{"formula": "Y4Sb3S", "sg": "Pmm2", "case": "on the lattice of Y4Sb3Se", "xc": "BEEF-vdW", "theoretical E_gap [eV]": 0.0}
{"formula": "L10 FePd", "case": "spins up-up-down", "xc": "PBEsol", "density of states within about 0.4 eV of the Fermi energy [states/eV per atom]": 1.347, "spin polarization near the Fermi level [%]": -9.04, "highest spin moment of any atom [Bohr magnetons]": 2.815, "energy referenced to the calculation started from parallel spins [meV per Fe atom]": 188.4, "experiment": "FePd (P4/mmm): ordered moment = 3.01 μB (for Fe, extrapolated from room temperature to 0 K, by neutron diffraction)"}
{"formula": "YbFCl", "sg": "P4/nmm", "case": "at 6 GPa", "xc": "HSE06+BSE", "reflectance R at λ = 589 nm [%]": 9.858, "refractive index n (λ = 589 nm)": 1.915}
{"formula": "CaMnAs", "sg": "P4/nmm", "case": "at 4.5 GPa", "xc": "PBEsol", "density of states within about 0.2 eV of the Fermi energy [states/eV per atom]": 0.388, "spin polarization near the Fermi level [%]": 7.71, "shear modulus (VRH average) [GPa]": 55.73, "VRH Young's modulus [GPa]": 140.1, "single-crystal elastic constant C11 [GPa]": 170.9, "single-crystal elastic constant C12 [GPa]": 95.47}
{"formula": "Nb2C", "sg": "P-3m1", "xc": "WC", "remark": "doubtful", "avg. Fermi velocity v_F [10⁵ m/s]": 2.825}
{"formula": "C12H8N2Te4", "sg": "P-1", "case": "at 1 GPa", "xc": "HSE06+D3(BJ)", "density of states within about 0.4 eV of the Fermi energy [states/eV per atom]": 0.070}
{"formula": "Ta2FeCu", "sg": "P4/mmm", "xc": "AM05", "magnetization M [μ_B/atom]": 0.2}
{"formula": "ordered MgPbSTe0.5Se0.5", "sg": "Pm", "xc": "LDA", "theoretical E_gap [eV]": 1.3}